DFT results

Within r2SCAN with independent particles and HSE06's gap, at long wavelengths, BaP$_8$ [P$\bar{1}$] (gap: HSE06, wavelength: 589, thickness: 500) is found to have a long-wavelength refractive index (IPA) of 3.39 and a Δn(ω→0) in the IPA of 0.421.

Within DFT (PBEsol), Li$_2$RhF [R$\bar{3}$m] is found to have an atomic volume of 10.4 A^3/atom.

Within r2SCAN+rVV10, BaHf$_2$SnO$_6$ [R3m] is found to have a theoretical density of 8.16 g/cm^3, an energy above the lowest-energy combination of other phases of 93 meV atom⁻¹ and a cohesive energy of 6.84 eV/atom.

Cd5Te4I2 [P-3m1] was studied in optB86b-vdW, where its magnetic moment per atom equals 0.00 μB per atom.

Within r2SCAN+rVV10, KP8 [P-1] is found to have an atomic volume of 26.6 A^3/atom.

Within r2SCAN+rVV10, rhombohedral perovskite rubidium germanium triiodide is found to have a maximum thickness-shear electromechanical coupling coefficient k² of 18.2 %.

Within DFT (r2SCAN), CeIr [Cmcm] is found to have an enthalpy of formation of -0.86 eV/atom.

LiAlSi2S6 [C222] was studied in r2SCANh, where its magnetic moment per atom equals 0.00 μB per atom.

Within r2SCAN+rVV10, LiLu2CuTe4 [P21/m] is found to have a theoretical density of 7.19 g/cm^3, an energy above the lowest-energy combination of other phases of 28 meV atom⁻¹ and a cohesive energy of 4.31 eV/atom.

Mg$_3$In [Fm$\bar{3}$m] (compare: structure) was studied in PBEsol against the same structure, where its PBEsol energy relative to the lower-energy structure in its trial report equals 47 meV atom⁻¹.

pyrargyrite silver orthothioantimonite was studied in hybrid DFT (HSE06), where its calculated band-gap energy equals 1.65 eV. In the lab, Ag3SbS3 (R3c) shows a band gap of 1.91 eV (single crystal, 300 K, optical absorption edge).

LaAu [Cmcm] was studied in PBEsol with the coupling to phonons, where its electronic specific heat coefficient γ equals 4.00 mJ/(mol K²).

Within r2SCAN+U, Li$_2$NiMnO$_4$ [C2/m] is found to have an atomic volume of 8.6 A^3/atom.

antimony sulfochloride [P2$_1$/m] was studied in hybrid DFT (HSE06), where its calculated direct band gap equals 2.47 eV.

Fe$_3$CrO$_4$(OH)$_4$ [R3m] was studied in r2SCAN+rVV10, where its site magnetic moment (max.) equals 3.85 Bohr magnetons, its volume magnetization μ$_{0M}$ equals 0.16 T and its lowest energy among non-FM spin configurations, referenced to FM equals -69 meV per magnetic atom.

Within DFT (r2SCAN), LaNiSiH [P-6m2] is found to have a magnetic moment per atom of 0.00 μB per atom.

SrMg$_2$WN$_4$ [I$\bar{4}$2m] was studied in DFT (r2SCAN), where its bulk modulus equals 106 GPa.

LiY$_3$SiSe$_6$S [P2$_1$] was studied in r2SCAN+rVV10, where its static dielectric constant ε$_0$ equals 16.8.

Within the Bethe-Salpeter equation (on r2SCAN's bands), AlN [P63/mmc] (gap: G0W0) is found to have a BSE binding energy of the lowest singlet exciton of 0.183 eV and an energy of the first bright exciton relative to the lowest singlet exciton of 0.000 meV. Experimentally, AlN (wurtzite, P63mc) has an exciton binding energy of 55 meV, or 0.055 eV.

Within DFT (r2SCAN), HfZr4C5 [I4/m] is found to have an atomic volume of 13.0 A^3/atom.

IrTeI [C2/m] was studied in hybrid DFT (HSE06), where its calculated direct band gap equals 1.34 eV.

PbNbS$_2$ [P$\bar{6}$m2] was studied in DFT (r2SCAN), where its theoretical density equals 6.85 g/cm^3, its energy above the lowest-energy combination of other phases equals -20 meV atom⁻¹, its cohesive energy equals 4.84 eV/atom and its density of states at the Fermi level equals 0.32 per eV per atom.

Cs$_2$SnP$_2$ [C2/c] was studied in r2SCAN+rVV10, where its maximum acousto-optic figure of merit M$_2$ for longitudinal waves equals 130.78 10⁻¹⁵ s³/kg and its max. Brillouin FOM (n⁷p²/ρv) equals 1053.3 10⁻⁹ m² s/kg.

Within DFT (r2SCAN), TiSnO$_4$ [Pm] is found to have an atomic volume of 11.4 A^3/atom.